Compound; Symmetry; Method; Volume [Å³ per atom]; experiment
MgCuP; P63mc; LDA; 14.2; -
Na2CdCl2Br2; I4/mmm; WC; 29.0; -
Sr2FeWO6 (strontium iron tungstate); Fm-3m; AM05; 12.4; Sr2FeWO6 (P21/c): volume = 12.57 Å³/atom (diffraction)
AgAu4Sn; F-43m; PET-OMat-S (machine-learned potential); 20.3; -